crystal & space group & system & functional & remark & result & experiment \\
\hline
InBGaAl$_2$As$_5$ & R3m, rhombohedral & cell parameters taken from InBGaAl$_2$P$_5$ & DFT (PBEsol) & without LO-TO splitting & highest Γ-point phonon frequency 675 cm-1 & - \\
In$_5$P$_3$As$_2$ & R3m, rhombohedral & - & GFN1-xTB (tight binding) & - & C$_{44}$ 17.32 GPa; isotropic Poisson ratio (VRH) 0.353; Vickers hardness predicted by an empirical model 3.012 GPa; v$_L$ (polycrystal) 4.191 km/s; isotropic aggregate V$_S$ 1.997 km/s; Debye temperature Θ$_D$ from the average sound velocity 222.6 K & - \\
BiSbSTe$_2$ & Cm, monoclinic & biaxially strained by -1.6% in the (100) plane & PBE+D3(BJ) & - & total energy per atom referenced to zero strain 3.642 meV atom⁻¹; average in-plane stress (σ$_{xx}$ + σ$_{yy}$)/2 (tensile > 0) -1.239 GPa & - \\
WSnO$_5$ & Pmn2$_1$, orthorhombic & -3.6% [001] uniaxial strain, lateral dimensions fixed & DFT (PBEsol) & - & hole effective mass (harmonic mean over directions) 2.717 m_e; uniaxial stress (tension positive) -9.544 GPa & - \\
HfSnP2I2 & Pm & - & DFT (PBEsol) & - & near-Fermi-level density of states (DOS, window half-width ≈ 0.2 eV) 0.328 states/eV per atom & - \\
Hf2NbCr2N5 & R3m & - & DFT (PBE) & - & net magnetic moment μ 0.44 μB/atom & - \\
RuPtNi2Si4 & Pm, No. 6 & - & BLYP & doubtful: it relaxed to a cell whose proportions differ from the given one's by over 8% & near-Fermi-level density of states (DOS, window half-width ≈ 0.2 eV) 0.417 states/eV per atom & - \\
AlInO$_3$ & Cm, monoclinic & - & SevenNet-l3i5 (machine-learned potential) & - & formation enthalpy -2.13 eV atom⁻¹ & - \\
SnGe6C & P3m1 & +1% uniaxial strain along [0001] & PET-MAD-S 1.6 (machine-learned potential) & - & total energy per atom referenced to zero strain 1.081 meV atom⁻¹; uniaxial stress (tension positive) 1.576 GPa & - \\
Al$_4$P$_2$AsSb & Cm, monoclinic & - & GFN1-xTB (tight binding) & - & mean atomic volume 22.1 Å³/atom & - \\
MoWO$_6$ & - & nanosheet & HSE06 hybrid DFT & doubtful & IP 8.99 eV & - \\
Ge3Si13 & Cm & - & SevenNet-0 (machine-learned potential) & - & mean atomic volume 20.9 Å³/atom & - \\
Cu$_2$BaS$_2$ & I4/mmm, tetragonal & +2% [100] uniaxial strain, lateral dimensions fixed & DFT (PBEsol) & - & average nearest-neighbor distance 2.540 Å; min. S–1NN distance 2.364 Å; longest S–neighbour distance in the first coordination sphere 2.385 Å & - \\
WSiC2 & I-42d & -1% biaxial strain in the (001) plane & MACE-MPA-0 (machine-learned potential) & - & total energy per atom referenced to zero strain 1.629 meV atom⁻¹; average in-plane stress (σ$_{xx}$ + σ$_{yy}$)/2 (tensile > 0) -2.220 GPa & - \\
SbNbSe2Te2 & P-6m2 & - & PBE+D3(BJ) & - & near-Fermi-level density of states (DOS, window half-width ≈ 0.2 eV) 0.683 states/eV per atom & - \\
rock-salt RbCl & Fm-3m & at 1.5 GPa & MS2 & without LO-TO splitting & highest Γ-point phonon frequency 141 cm-1 & RbCl (Fm-3m): highest zone-centre phonon = 118 cm⁻¹ (film, far-infrared transmission) \\
MgZnSnGeO6 & R3, No. 146 & - & PW91 & - & theoretical smallest valence-to-conduction band gap at the same k-point 2.520 eV & - \\
AlGaIn2Se6 & - & 2D sheet, in-plane strain: +1.5%, biaxial & revPBE+D3(BJ) & - & hole effective mass (harmonic mean over directions) 0.516 m_e & - \\
scheelite-type KO$_4$I & - & - & DFT (PBEsol) & - & mean atomic volume 17.1 Å³/atom & volume = 17.49 Å³/atom (diffraction) \\
Cr$_2$Cd$_3$Si$_4$O$_{14}$ & C2, monoclinic & - & PBE+U & - & net magnetic moment μ 0.26 μB/atom & - \\
SnSi3Ge4 & Amm2 & at 3 GPa & GFN1-xTB (tight binding) & - & mean atomic volume 23.2 Å³/atom & - \\
MoTi$_3$Si$_2$C$_6$ & C2, monoclinic & biaxially strained by -1% in the (001) plane & DFT-LDA & - & near-Fermi-level density of states (DOS, window half-width ≈ 0.4 eV) 0.443 states/eV per atom & - \\
cubic nickelous oxide & - & - & SCAN & not the ground state; doubtful & net magnetic moment μ 1.00 μB/atom & - \\
Al$_2$AsSb & P$\bar{4}$m2, tetragonal & -1% [100] uniaxial strain & DFT (PBEsol) & - & hole effective mass (harmonic mean over directions) 0.188 m_e; total energy per atom referenced to zero strain 0.781 meV atom⁻¹; uniaxial stress (tension positive) -0.916 GPa & - \\